{"compound": "Cs3As", "space_group": "Fm-3m", "method": "r2SCAN", "direction-averaged hole mass mh (harmonic mean) [m_0]": 0.850}
{"compound": "BaO6SnSrTi", "space_group": "No. 216", "method": "r2SCAN", "direction-averaged hole mass mh (harmonic mean) [m_0]": 1.096}
{"compound": "I6RbSn2Tl", "space_group": "No. 123", "method": "PBE", "direction-averaged hole mass mh (harmonic mean) [m_0]": 0.045}
{"compound": "Ga2AlSb3", "space_group": "P3m1", "method": "PBE", "direction-averaged hole mass mh (harmonic mean) [m_0]": 0.058}
{"compound": "delafossite AlCuO2", "space_group": "No. 166", "system": "-1.6% equibiaxial strain in (0001)", "method": "PBEsol", "remark": "doubtful", "direction-averaged hole mass mh (harmonic mean) [m_0]": 1.856, "experiment": "unstrained AlCuO2 (delafossite 3R, R-3m): hole mass = 0.9 m_e (single crystal, in the basal plane, 300 K, ARPES)"}
{"compound": "S3TeZn4", "space_group": "No. 8", "method": "PBEsol", "remark": "doubtful", "direction-averaged hole mass mh (harmonic mean) [m_0]": 0.325}
{"compound": "ScLuAl2O6", "space_group": "P-3m1", "method": "r2SCAN", "direction-averaged hole mass mh (harmonic mean) [m_0]": 1.112}
{"compound": "W4S5Se3", "space_group": "P3m1", "system": "-1.5% biaxial strain in the (0001) plane", "method": "GFN1-xTB (tight binding)", "direction-averaged hole mass mh (harmonic mean) [m_0]": 1.319, "strain-induced change in total energy [meV per atom]": 5.773, "average in-plane normal stress (+ tensile, − compressive) [GPa]": -3.599}
{"compound": "Cl6Cs4Pb", "space_group": "No. 167", "system": "-1.6% equibiaxial strain in (11-20)", "method": "PBE", "remark": "doubtful", "direction-averaged hole mass mh (harmonic mean) [m_0]": 4.785}
{"compound": "InO4ScZn", "space_group": "No. 160", "method": "LDA+U", "direction-averaged hole mass mh (harmonic mean) [m_0]": 0.731}
{"compound": "Ga3AlN4", "space_group": "Pm", "system": "+1.2% uniaxial strain along [010]", "method": "vdW-DF-C09", "direction-averaged hole mass mh (harmonic mean) [m_0]": 0.601}
{"compound": "YSc2InN4", "space_group": "I-4m2", "method": "LAK", "direction-averaged hole mass mh (harmonic mean) [m_0]": 0.444}
{"compound": "F4HgRb2", "space_group": "No. 139", "system": "at 1 GPa", "method": "AM05", "direction-averaged hole mass mh (harmonic mean) [m_0]": 0.824}
{"compound": "AlGaN3Sc", "space_group": "No. 156", "method": "WC", "direction-averaged hole mass mh (harmonic mean) [m_0]": 0.678}
{"compound": "Al2BaHfO6", "space_group": "No. 155", "method": "PBE+U", "direction-averaged hole mass mh (harmonic mean) [m_0]": 1.112}
{"compound": "BaCaO6Ti2", "space_group": "No. 38", "method": "mBJ", "direction-averaged hole mass mh (harmonic mean) [m_0]": 1.496}
{"compound": "GeO8Si2Sn", "space_group": "No. 6", "system": "uniaxially strained by +1.6% along [001]", "method": "PBEsol", "direction-averaged hole mass mh (harmonic mean) [m_0]": 1.466, "strain-induced change in total energy [meV per atom]": 1.520, "uniaxial normal stress (compression negative) [GPa]": 3.445}
{"compound": "O2Si", "space_group": "No. 182", "system": "-1.2% equibiaxial strain in (0001)", "method": "revPBE", "direction-averaged hole mass mh (harmonic mean) [m_0]": 1.638}
{"compound": "Al2O5Zr", "space_group": "No. 63", "method": "r2SCAN", "direction-averaged hole mass mh (harmonic mean) [m_0]": 1.183}
{"compound": "GeSi3O8", "space_group": "P3", "method": "PBEsol", "direction-averaged hole mass mh (harmonic mean) [m_0]": 1.899}
{"compound": "AlCu2InSe4", "space_group": "No. 82", "system": "uniaxially strained by +3% along [100]", "method": "PBEsol", "remark": "doubtful: the gap is so narrow that the bands may be inverted", "direction-averaged hole mass mh (harmonic mean) [m_0]": 0.098}
{"compound": "Br4InLi", "space_group": "No. 65", "method": "LDA", "direction-averaged hole mass mh (harmonic mean) [m_0]": 1.039}
{"compound": "RbTlSnF6", "space_group": "P3m1", "system": "on the lattice of CsTlSnF6", "method": "PBE", "remark": "doubtful", "direction-averaged hole mass mh (harmonic mean) [m_0]": 3.102}
{"compound": "Bi2S3", "space_group": "No. 62", "system": "uniaxially strained by -2% along [010]", "method": "PBE+D3(BJ)", "remark": "doubtful", "direction-averaged hole mass mh (harmonic mean) [m_0]": 1.487}